{"compound": "FeMn2V3", "space_group": "Cmmm", "method": "r2SCAN", "net magnetic moment μ [μ_B/atom]": 0.19}
{"compound": "Ba6Ni5O15", "space_group": "R32", "method": "r²SCAN+U", "average volume per atom [Å3/atom]": 13.9}
{"compound": "Al3Co4Fe", "space_group": "P4/mmm", "method": "r2SCAN", "remark": "the magnetic order is undecided", "maximum local magnetic moment [μB]": 3.03, "μ_0M_s [T]": 0.70, "modulus of the electron spin polarization P(EF) [%]": 45, "magnetic energy difference ΔE = E_other − EFM (lowest-energy other order) [meV per magnetic atom]": 0.0}
{"compound": "TiMo2Ga", "space_group": "Fm-3m", "method": "r2SCAN", "average volume per atom [Å3/atom]": 15.4}
{"compound": "CoGe2", "space_group": "Cmce", "expt.": "CoGe2 (face-centered orthorhombic): density = 7.5 g/cm³", "method": "r2SCAN", "density [g cm⁻³]": 8.00, "cohesive energy [eV/atom]": 4.17, "DOS at EF [per eV per atom]": 0.331}
{"compound": "AlBaNiSi2", "space_group": "P42/mmc", "method": "r2SCAN", "density [g cm⁻³]": 4.82, "E_compound − E_competing phases [meV atom⁻¹]": 190, "cohesive energy [eV/atom]": 4.28, "DOS at EF [per eV per atom]": 0.38}
{"compound": "SnGeC", "space_group": "Cmmm", "method": "r2SCAN", "average volume per atom [Å3/atom]": 22.9}
{"compound": "CuIrO2", "space_group": "C2/m", "method": "r2SCAN", "density [g cm⁻³]": 10.87, "E_compound − E_competing phases [meV atom⁻¹]": 92, "cohesive energy [eV/atom]": 4.82, "DOS at EF [per eV per atom]": 0.41}
{"compound": "CaCo3Cu5", "space_group": "P3m1", "method": "r2SCAN", "remark": "the magnetic order is undecided", "maximum local magnetic moment [μB]": 1.97, "μ_0M_s [T]": 0.53, "modulus of the electron spin polarization P(EF) [%]": 30, "magnetic energy difference ΔE = E_other − EFM (lowest-energy other order) [meV per magnetic atom]": 0.0}
{"compound": "Fe2MoO6", "space_group": "Pbcn", "method": "r²SCAN+U", "spin-spiral stabilization energy relative to the most stable collinear configuration [meV per magnetic atom]": 0.0, "share of the cost of twisting the spins removed by exchange frustration [%]": 40, "deviation from collinearity of the nearest mutually rotated spins in the spin spiral [degrees]": 0.00, "twist rate of the spin spiral [° per nm]": 0}
{"compound": "CaGeMn", "space_group": "Pnma", "method": "r2SCAN", "density [g cm⁻³]": 4.42, "E_compound − E_competing phases [meV atom⁻¹]": 40, "cohesive energy [eV/atom]": 3.64}
{"compound": "Ge3Pt2", "space_group": "P63/mmc", "system": "spin polarisation off", "method": "r2SCAN", "density [g cm⁻³]": 11.36, "cohesive energy [eV/atom]": 4.95, "DOS at EF [per eV per atom]": 0.332}
{"compound": "Ti3Te7", "space_group": "R-3m", "method": "r²SCAN+rVV10", "remark": "the magnetic order is undecided", "net magnetic moment μ [μ_B/atom]": 0.03}
{"compound": "KNbSe2", "space_group": "Cm", "expt.": "KNbSe2 (P63/mmc): volume = 22.34 Å³/atom (diffraction)", "method": "r²SCAN+rVV10", "average volume per atom [Å3/atom]": 23.6}
{"compound": "SbSe3", "space_group": "P1", "method": "r²SCAN+rVV10", "formation enthalpy [eV/atom]": -0.14}
{"compound": "C3CrO6", "space_group": "R-3c", "method": "r²SCAN+U+rVV10", "net magnetic moment μ [μ_B/atom]": 0.00}